Simulation summary

With HSE06, we obtain for NiVO4 [P2/c] a largest on-site spin moment of 0.957 μ_B. With AM05, we obtain for CdLa2MnO6 [R3, No. 146] (R3 order with 57% unlike pairs) a largest on-site spin moment of 2.699 μ_B. With HSE06, we obtain for Nb3VAs4Te4 [C2, No. 5] a largest on-site spin moment of 2.260 μ_B. With TPSS, we obtain for Fe2P2O7 [C2/m] (-0.5% uniaxial strain along [010]) a largest on-site spin moment of 3.624 μ_B. Calculations on LiOsCl6 [R-3, No. 148] with BEEF-vdW yield a largest on-site spin moment of 1.958 μ_B. With LDA, we obtain for Mn2Cl2BrI [Cm] (spins up-up-down) a largest on-site spin moment of 4.402 μ_B and an E − E(FM start) of -24.61 meV per Mn atom. With LDA, we obtain for Co2Ir3Al4 [Pmmm, No. 47] (spins up-up-down) a largest on-site spin moment of 1.585 μ_B. Calculations on CoSnF6 [R-3, No. 148] with HSE06 yield a largest on-site spin moment of 2.794 μ_B. With LAK, we obtain for NiWO4 [P2/c, No. 13] a largest on-site spin moment of 1.694 μ_B. As measured, it has an ordered moment of 2.25 μB (for Ni, by neutron diffraction, on a single crystal). Calculations on MgVSe2 [C2/m] with Hartree-Fock yield a largest on-site spin moment of 2.773 μ_B. With HSE06, we obtain for Sr3ZrFeRuO9 [P3m1, No. 156] a largest on-site spin moment of 1.995 μ_B. Calculations on Ba6Ni5O15 [R32] with LDA yield a largest on-site spin moment of 1.438 μ_B.